{"formula": "Sn3Si6C", "sg": "Imm2", "xc": "PET-OMat-S (machine-learned potential)", "remark": "without LO-TO splitting", "highest Γ-point phonon frequency [1/cm]": 470}
{"formula": "Ba₃Ca", "sg": "No. 187", "xc": "DFT-PBEsol", "remark": "without LO-TO splitting", "highest Γ-point phonon frequency [1/cm]": 113}
{"formula": "InVO4", "sg": "I41/a", "xc": "DFT-HSE06", "remark": "without LO-TO splitting", "highest Γ-point phonon frequency [1/cm]": 864, "experiment": "InVO4 (Cmcm): highest zone-centre phonon 918 cm⁻¹ (Raman)"}
{"formula": "InMg5", "sg": "P4/mmm", "xc": "PET-OMAD-S (machine-learned potential)", "remark": "without LO-TO splitting", "highest Γ-point phonon frequency [1/cm]": 246}
{"formula": "PbGeSi₃", "sg": "No. 160", "xc": "DFT-PBEsol", "remark": "without LO-TO splitting", "highest Γ-point phonon frequency [1/cm]": 446}
{"formula": "Li₂AlRhO₄", "sg": "No. 10", "xc": "N12", "remark": "without LO-TO splitting", "highest Γ-point phonon frequency [1/cm]": 625}
{"formula": "Sr₆Ca₂N₄Se", "sg": "No. 160", "case": "under biaxial strain of -0.8% in the (0001) plane", "xc": "DFT-HSE06", "remark": "without LO-TO splitting", "highest Γ-point phonon frequency [1/cm]": 455}
{"formula": "InGaAl₂N₄", "sg": "No. 121", "case": "under biaxial strain of -1.2% in the (001) plane", "xc": "PET-OMat-S (machine-learned potential)", "remark": "without LO-TO splitting", "highest Γ-point phonon frequency [1/cm]": 659}